We ran PET-OMat-S (machine-learned potential) on SiGe (P-6m2) and found that its volume is 22.0 Å³/atom.
When tetragonal TiZrPb2O6 (P4/mmm, #123) is calculated with PBEsol, the lowest optical phonon at the zone centre (negative if imaginary) is -213.4 cm⁻¹.
We ran PBEsol on cubic Zr3SiO8 (P-43m, #215) and found that its electron effective mass is 2.84 m_e.
When hexagonal Pt6Si2Ge (P-6, #174) is calculated with PET-OMat-S (machine-learned potential), the elastic constant C44 is 63.29 GPa.
When monoclinic Hg3CoO4 (Cm, #8) is calculated with PBEsol, the volume is 15.6 Å³/atom.
When monoclinic SnCd3HgPd3 (Pm, #6) (-2% (100) biaxial strain) is calculated with PBE, the longest distance from Pd to its first shell of neighbours is 3.570 Å and the strain normal to the (100) plane is 2.585 %.
When orthorhombic Ni4CoSi10 (Immm, #71) (+2% strain applied along the [001] axis) is calculated with PBE, the volume is 13.3 Å³/atom.
When Ca2CuBiO4 (P4/mmm) is calculated with MACE-MPA-0 (machine-learned potential) (remark: without LO-TO splitting), the highest zone-center phonon is 517 cm-1.
When rhombohedral In2Sc2YN5 (R-3m, #166) (under biaxial strain of +1.6% in the (0001) plane, other dimensions fixed) is calculated with PBEsol, the mean distance to the nearest neighbour is 2.317 Å, the shortest distance from Y to its first shell of neighbours is 2.395 Å and the longest distance from Y to its first shell of neighbours is 2.395 Å.
We ran HSE03 on hexagonal Ga2NCl (P-6m2, #187) and found that its calculated band gap is 0.55 eV.
We ran LDA on rhombohedral PtNi (R-3m, #166) (under biaxial strain of +2% in the (0001) plane, other dimensions fixed) and found that its density of states within about 0.2 eV of the Fermi level is 1.706 states/eV per atom, its mean Fermi velocity is 2.950 10⁵ m/s, its spin polarisation near the Fermi level is -66.97 % and its largest spin moment on one atom is 0.780 μB. When unstrained Ni0.5Pt0.5 (alloy, Fm-3m) is measured, the ordered moment is 0.28 μB (for Ni, magnetic diffuse neutron scattering).
When rhombohedral Li4SrCTe (R3m, #160) (P = 9 GPa) is calculated with PET-OMat-S (machine-learned potential), the volume is 15.0 Å³/atom.